First-principles data

Formula, Space group, Functional, Remark, Result, experiment
NaCrPO4, C2/c, r²SCAN+U+rVV10, -, maximum local magnetic moment 3.09 μ_B; magnetic polarization J 0.00 T; E(lowest non-FM order) − E(FM) -7.1 meV per magnetic atom, -
Ba2CoNbO6 (barium cobalt niobium oxide), P4/mbm, r²SCAN+U, -, maximum local magnetic moment 2.84 μ_B; magnetic polarization J 0.00 T; E(lowest non-FM order) − E(FM) -154 meV per magnetic atom, -
RbCr3S5, C2/m, r²SCAN, -, maximum local magnetic moment 2.77 μ_B, -
RbMnF4 (rubidium manganese fluoride), R-3, r²SCAN+U, -, maximum local magnetic moment 3.23 μ_B; magnetic polarization J 0.48 T; E(lowest non-FM order) − E(FM) 9.8 meV per magnetic atom, "RbMnF4 (phase not stated): ordered moment = 2.47 μB (for Mn, 1.5 K, neutron powder diffraction)"
chromium(II) fluoride, C2/m, r²SCAN+U, -, maximum local magnetic moment 2.90 μ_B; magnetic polarization J 0.00 T; E(lowest non-FM order) − E(FM) -89.7 meV per magnetic atom, "CrF2 (distorted rutile, P21/c): ordered moment = 4 μB (for Cr)"
CoTcO4 (cobalt technetium oxide), C2/m, r²SCAN+U, -, maximum local magnetic moment 2.52 μ_B; magnetic polarization J 0.00 T; E(lowest non-FM order) − E(FM) -39 meV per magnetic atom, -
O1-cobalt dioxide, P-3m1, r²SCAN+U, -, maximum local magnetic moment 1.04 μ_B; magnetic polarization J 0.00 T; E(lowest non-FM order) − E(FM) -18.4 meV per magnetic atom, -
MnGeO4, P2_1/c, r²SCAN+U, -, maximum local magnetic moment 2.58 μ_B; magnetic polarization J 0.00 T; E(lowest non-FM order) − E(FM) -18.8 meV per magnetic atom, -
ordered K0.25Na0.75UO3, Im-3, r²SCAN+U, -, maximum local magnetic moment 0.93 μ_B; magnetic polarization J 0.00 T; E(lowest non-FM order) − E(FM) -12 meV per magnetic atom, -
GdZn2, P6/mmm, GGA-PBE, -, maximum local magnetic moment 7.09 μ_B; magnetic polarization J 1.39 T; modulus of the electron spin polarization P(E_F) 1 %; E(lowest non-FM order) − E(FM) 20 meV per magnetic atom, -
Cs2IrF6, P-3m1, r²SCAN, the magnetic order is undecided, maximum local magnetic moment 0.52 μ_B; magnetic polarization J 0.00 T; E(lowest non-FM order) − E(FM) -1 meV per magnetic atom, -
CePt3B (cerium platinum boride), P4mm, GGA-PBE, -, maximum local magnetic moment 0.54 μ_B; magnetic polarization J 0.09 T; modulus of the electron spin polarization P(E_F) 60 %; E(lowest non-FM order) − E(FM) 15 meV per magnetic atom, -
Fe3Co4Si (iron cobalt silicide), Im-3m, GGA-PBE, -, maximum local magnetic moment 2.77 μ_B; magnetic polarization J 1.84 T; modulus of the electron spin polarization P(E_F) 40 %; E(lowest non-FM order) − E(FM) 141 meV per magnetic atom, -
TlMnFeS3 (thallium manganese iron sulfide), Pmm2, r²SCAN, -, maximum local magnetic moment 3.96 μ_B; magnetic polarization J 0.00 T; E(lowest non-FM order) − E(FM) -340.8 meV per magnetic atom, -
GdO(OH), P63mc, r²SCAN+rVV10, -, maximum local magnetic moment 6.86 μ_B; magnetic polarization J 0.00 T; E(lowest non-FM order) − E(FM) -1 meV per magnetic atom, -
MnFe2Sb3O12, I41md, r²SCAN+U, -, maximum local magnetic moment 3.99 μ_B; magnetic polarization J 0.23 T; E(lowest non-FM order) − E(FM) -62 meV per magnetic atom, -
UNi3Al2 intermetallic, P6/mmm, r²SCAN, -, maximum local magnetic moment 2.33 μ_B; magnetic polarization J 0.00 T; modulus of the electron spin polarization P(E_F) 0.0 %; E(lowest non-FM order) − E(FM) -20 meV per magnetic atom, -
LiU3Sb5 (lithium uranium antimonide), P6_3/mcm, r²SCAN+rVV10, -, maximum local magnetic moment 2.39 μ_B; magnetic polarization J 0.12 T; modulus of the electron spin polarization P(E_F) 17 %; E(lowest non-FM order) − E(FM) -9 meV per magnetic atom, -
marcasite-type sodium superoxide, -, r²SCAN, -, maximum local magnetic moment 0.31 μ_B; magnetic polarization J 0.00 T; E(lowest non-FM order) − E(FM) -9 meV per magnetic atom, -
Ba2AlRuO6 (barium aluminum ruthenium oxide), R-3m, r²SCAN, -, maximum local magnetic moment 1.38 μ_B; magnetic polarization J 0.00 T; E(lowest non-FM order) − E(FM) -124 meV per magnetic atom, -
Mn2Cu intermetallic, I4/mmm, r²SCAN, -, maximum local magnetic moment 3.72 μ_B; magnetic polarization J 0.00 T; modulus of the electron spin polarization P(E_F) 0.0 %; E(lowest non-FM order) − E(FM) -329.3 meV per magnetic atom, -
NaCrTc2O6 (sodium chromium technetium oxide), Cm, HSE, -, maximum local magnetic moment 2.43 μ_B; magnetic polarization J 0.00 T, -
EuMoO3N, Cc, r²SCAN, -, maximum local magnetic moment 6.05 μ_B; magnetic polarization J 0.89 T; E(lowest non-FM order) − E(FM) 3 meV per magnetic atom, -
LiCoF4 (lithium cobalt fluoride), P2_1/c, GGA-PBE, -, maximum local magnetic moment 2.86 μ_B; magnetic polarization J 0.00 T; E(lowest non-FM order) − E(FM) -5 meV per magnetic atom, "ordered moment = 3.62 μB (for Co, 2 K, neutron powder diffraction)"